Computed values

r2SCAN+SOC gives a lead-on-silver substitution in Y4Ag [I4/m, tetragonal] (substitution level 1/5) a ΔE_sub of -0.76 eV.

r2SCAN gives a (100) surface slab of SrZnAsF (t ≈ 8 Å, outermost As atoms replaced with Sb) an ionisation energy of 3.35 eV.

HSE06 gives the (001) surface of K2IrBr6 [C2/m] (5.9 Å film) (remark: doubtful) a theoretical bandgap energy of 1.05 eV.

HSE06 predicts that a gallium-on-germanium substitution in Ni5GeSi [P4/mmm, tetragonal] (substitution level 1/4) has an average DOS within approximately ±0.4 eV of the Fermi level of 0.266 states/eV per atom.

PBEsol predicts that a (11-20) surface slab of LaYO2 (roughly 13 angstroms thick, using the ordered phase's crystallographic axes) has an electron work function of 2.39 eV.

r2SCAN predicts that a sulfur-on-chlorine substitution (next to 1 Mg and 2 Mn) in a sheet of Mg2MnCl6 (substitution level 1/18) has a length of lattice vector a of 3.628 angstrom, a length of lattice vector b of 18.96 angstrom, a thickness between the outermost atoms of 2.819 angstrom, a mean dopant-site bond length (CN = 3) of 2.400 angstrom and a change in the in-plane area per atom of -0.950 %.

Measurements on GdCu4In (F-43m) find an ordered moment of 6.9 μB (for Gd, 2 K, hot-neutron powder diffraction). HSE12s gives GdCu4In [F-43m] (remark: doubtful) a maximum local spin moment of 6.952 μ_B.

r2SCAN predicts that the (11-20) KNaPH surface [P3m1, trigonal] (7.4 Å thick layer) has a γ_surf of 0.39 J/m².